Computed values

PdSn2 (Pnnm, #58) by r²SCAN => volume per atom 23 Å3/atom; vs experimental value: PdSn2 (I41/acd): volume 21.37 Å³/atom (diffraction)
PrRh2Sn4 (Pnma, #62) by r²SCAN => volume per atom 22 Å3/atom
BaSr4Ti5O15 (P4/mmm) by HSE06 => volume per atom 12 Å3/atom
Sm2Co5Ga2 (R-3m, #166), NM calculation by r²SCAN => volume per atom 15 Å3/atom
RhIn31Sb32 (P-43m) by r2SCAN+rVV10 => volume per atom 34 Å3/atom
Ag2HgGeTe2Se2 (C2, #5) by r2SCAN+rVV10 => volume per atom 28 Å3/atom
Al72SbO72N23 (P3m1) by r²SCAN => volume per atom 9 Å3/atom
Al35As36P (P-3m1, #164) by r²SCAN => volume per atom 18 Å3/atom
BaY4Si5O17 (P21/m, #11) by r²SCAN => volume per atom 13 Å3/atom
Mn2Ru4GaGe (R-3m, #166) by r²SCAN => volume per atom 13 Å3/atom
Zn2Ge2SbP3 (C2, #5) by r2SCAN+rVV10 => volume per atom 22 Å3/atom
Y3HfO6 (P21/m) by r²SCAN => volume per atom 13 Å3/atom
NiZnGa (I4/mmm) by r2SCAN+rVV10 => volume per atom 13 Å3/atom
Sb16Se21S3 (P-1, #2) by HSE06+D3 => volume per atom 25 Å3/atom
Sr4In2N (I41/amd, #141) by r²SCAN => volume per atom 30 Å3/atom
GaPSe2S2 (C2, #5) by HSE06+D3 => volume per atom 23 Å3/atom
Mg2CdZn2Se5 (Imm2, #44) by r2SCANh => volume per atom 25 Å3/atom
Pt9Ag17In (R3m, #160), NM calculation by r²SCAN => volume per atom 16 Å3/atom
LiRuIn2 (Fm-3m, #225) by r²SCAN => volume per atom 17 Å3/atom; vs experimental value: volume 16.69 Å³/atom (diffraction)
RbScSe2 (R-3m, #166) by r2SCAN+rVV10 => volume per atom 27 Å3/atom
Cu2TaPdTe4 (P-42m) by r2SCAN+rVV10 => volume per atom 26 Å3/atom
RbVO3 (Pbcm, #57) by r2SCAN+U => volume per atom 17 Å3/atom; vs experimental value: volume 17.18 Å³/atom (diffraction)
Hf5Ge3C (P63/mcm, #193), NM calculation by r²SCAN => volume per atom 17 Å3/atom
BaCrReO6 (P312, #149) by r2SCAN+U => volume per atom 15 Å3/atom